DFT results

RaGa2SiSe6 (space group P1), neutral Cu interstitial, 30-atom cell, from the pure elements by PET-MAD-S 1.6 (machine-learned potential) => formation energy E_f 1.29 eV
Cr23C6-type Co23B6, Mn dopant on a Co site (next to 12 Co), substituted fraction x = 1/23 by PBEsol+DMFT => maximum PM-phase persistent d-shell moment 2.506 μ_B, largest instantaneous d-shell moment m_inst 3.034 μ_B
Co3Pt2Al(101) (space group P4/mmm), 10.4 Å thick film by r2SCAN meta-GGA => electronic DOS in a window of about ±0.2 eV centered on the Fermi energy 0.679 states/eV per atom, DOS spin polarization near E_F -48.39 %, maximum atom-resolved spin moment 2.265 μ_B
WMo2O6(100) (space group P42/mnm), 4.9 Å thick film by PBEsol+DMFT => maximum PM-phase persistent d-shell moment 0.402 μ_B, largest instantaneous d-shell moment m_inst 1.672 μ_B, m*/m_band 1.406
Nb3MoN4 (space group P-6m2), C dopant on a N site (next to 6 Nb), substituted fraction x = 1/16 by r2SCAN+SOC => energy of substitution 1.09 eV
germanium(II) selenide (space group Imm2) by r2SCAN+rVV10 => atomic volume 25.3 Å^3/atom [observed: GeSe (Pnma): volume = 22.57 Å³/atom (diffraction)]
HfPt4S2Se8 (space group Cm), two-dimensional crystal, 2-layer slab by r2SCAN meta-GGA (remark: doubtful) => ionisation energy 5.44 eV
Ti4MoC5 (space group R-3m), Sc dopant on a Ti site (site 1 of 2), substituted fraction x = 1/16 by HSE06 hybrid DFT (remark: doubtful: it includes the strain energy of another functional's geometry) => energy of substitution 1.28 eV
SrLa2CuAg5 (space group Amm2) by DFT (PBEsol) => enthalpy of formation -0.22 eV atom⁻¹
Ti2GaSi3 (space group Amm2) by PET-OMAD-S (machine-learned potential) => lowest q = 0 optical phonon frequency ν_opt (minus sign if imaginary) 139.2 cm-1
Ru4FeGa5(101) (space group P4/mmm), 11.7 Å thick film by DFT (PBEsol) => γ_surf 2.43 J/m^2
Ba3LaRu2O9 (space group P63/mmc), neutral O self-interstitial, simulation box of 30 atoms by r2SCAN meta-GGA => largest displacement magnitude among host-lattice atoms 0.438 Å
Hg3Zn5S3Se5 (space group P3m1), neutral missing S atom (site 3 of 3), simulation box of 48 atoms by DFT (PBEsol) => theoretical E_LUMO − E_HOMO 0.131 eV
GaAlS3 (space group Cmc21), sheet, 1 layer by PBEsol+D3 (remark: doubtful: it includes the strain energy of another functional's geometry) => enthalpy of formation -0.98 eV atom⁻¹
Zr2Nb2CN (space group P4mm), neutral C-on-N antisite, 24-atom cell by r2SCAN meta-GGA => average displacement of first-nearest-neighbor atoms away from the defect site -0.021 Å, largest displacement magnitude among host-lattice atoms 0.072 Å
LiC2HO2(010) (space group P-1), 9.4 Å thick film by optB88-vdW => γ_surf 0.45 J/m^2
HgZn4Se2Te3(11-20) (space group R3m), 4.2 Å thick film by HSE06 hybrid DFT => theoretical E_gap 2.87 eV
Sn3Br2I4 (space group P-3m1), neutral Li interstitial, 36-atom cell by DFT (PBEsol) (remark: doubtful: the moment doesn't fit the electron count, so bands are partly filled on this k-mesh) => net spin magnetic moment per cell 0.521 μ_B, maximum atom-resolved spin moment 0.142 μ_B
Mo15Si2Sb10 (space group Cm), middle pair by PET-OMat-S (machine-learned potential) => E(pair) − E(isolated defects) -0.064 eV
Zr2TiGa2 (space group P4/mbm) by HISS => net spin moment 0.49 μB/atom
Hf2ZrO (space group Pnna), (110) surface, 9.4 Å film by HSE06 hybrid DFT => theoretical E_gap 0.00 eV
titanium monoaluminide (space group I41/amd) by DFT (PBEsol) => atomic volume 15.9 Å^3/atom
SrCuAs (space group P63/mmc), Sn dopant on an As site, Sn doping level: 12.5% by PBEsol+D3(BJ) => theoretical E_LUMO − E_HOMO 0.000 eV
MgZn5S3Se3 (space group Cm) by DFT (PBEsol) => G_VRH 27.19 GPa, Young's modulus (Voigt–Reuss–Hill average) 71.89 GPa, Poisson's ratio from the Hill-averaged bulk and shear moduli 0.322